Formula, Space group, Functional, Result, observed
TiPtZn, Cmcm, r2SCAN, DOS(E_F) 0.44 per eV per atom, -
orthorhombic InBa3As3, Pnma, r2SCAN+rVV10 shifted to the HSE06 gap, "computed offset of the absorption onset above the band gap 0.22 eV; photon energy at which the direct absorption coefficient reaches 10 μm⁻¹ 2.17 eV; direct optical absorption coefficient α at λ = 589 nm 8.2 per μm; ideal solar cell efficiency η (thickness L = 0.5 μm, direct absorption) 26.0 %", -
KThSb2Se6, P21/c, r2SCAN+rVV10, distance between nearest selenium atoms 2.51 Å; shortest Sb–Se distance 2.63 Å; shortest Th–Se distance 2.97 Å; shortest K–Se distance 3.25 Å, -
CaWSbO6, C2/c, r2SCAN+U, B_0 106 GPa, -
orthorhombic InAg2BaGe, Imm2, r2SCAN, enthalpy of formation -0.4 eV atom⁻¹, -
clinopyroxene CrLiGe2O6, P2_1/c, r2SCAN+U, mean atoms-in-molecules (AIM) charge on Li 0.91 e; mean atoms-in-molecules (AIM) charge on Cr 1.93 e; mean atoms-in-molecules (AIM) charge on Ge 2.49 e; mean atoms-in-molecules (AIM) charge on O -1.30 e, -
Sc5CoIn2, Pbam, r2SCAN, unsigned quadrupole coupling constant (QCC) of In 171 MHz; highest NQR transition frequency for In 28.4 MHz, -
monoclinic US2I2, C2/m, r2SCAN+rVV10, energy above hull (E_hull) 0.0 meV per atom; energy of cohesion 4.13 eV atom⁻¹; mass density 5.30 g/cc; E_form (SOC) -1.108 eV atom⁻¹, -
monoclinic Ca4LaO10B3, Cm, r2SCAN shifted to the HSE06 gap, "photon energy at which the direct absorption coefficient reaches 1 μm⁻¹ 6.77 eV; computed offset of the absorption onset above the band gap 0.71 eV; photon energy at which the direct absorption coefficient reaches 10 μm⁻¹ 7.12 eV; direct optical absorption coefficient α at λ = 589 nm 0.00 per μm; ideal solar cell efficiency η (thickness L = 0.5 μm, direct absorption) 0.0 %", -
tetragonal WCaO4, I4_1/amd, r2SCAN, elastic shear modulus 29.2 GPa; Young's modulus (Y) 78.3 GPa; Poisson's ratio ν 0.34; mass density 5.30 g/cc; incompressibility K 80.8 GPa; A_U 2.1, "WCaO4 (I41/a): Young's modulus = 96 GPa; WCaO4 (scheelite, I41/a): shear modulus = 37.4 GPa (single crystal, 298 K, isotropic average), density = 6.1 g/cm³ (single crystal), bulk modulus = 74 GPa (powder, ADXRD in diamond-anvil cell); WCaO4 (tetragonal, I41/a): Poisson's ratio = 0.293 (295 K, Hill average of measured adiabatic single-crystal elastic constants)"
rhombohedral Cd6NaF12, R-3, r2SCAN, "number of 4d electrons per cadmium atom in filled states 10; cadmium 4d band centre (filled states only, Fermi level at zero) -9.56 eV; number of 2p electrons per fluorine atom in filled states 5.8; fluorine 2p band centre (filled states only, Fermi level at zero) -6.53 eV", -
tetragonal PdCa2Si2, P4/mbm, r2SCAN, "number of 4d electrons per palladium atom in filled states 9.4; palladium 4d band centre (filled states only, Fermi level at zero) -3.53 eV; number of 3p electrons per silicon atom in filled states 3.5; silicon 3p band centre (filled states only, Fermi level at zero) -2.54 eV", -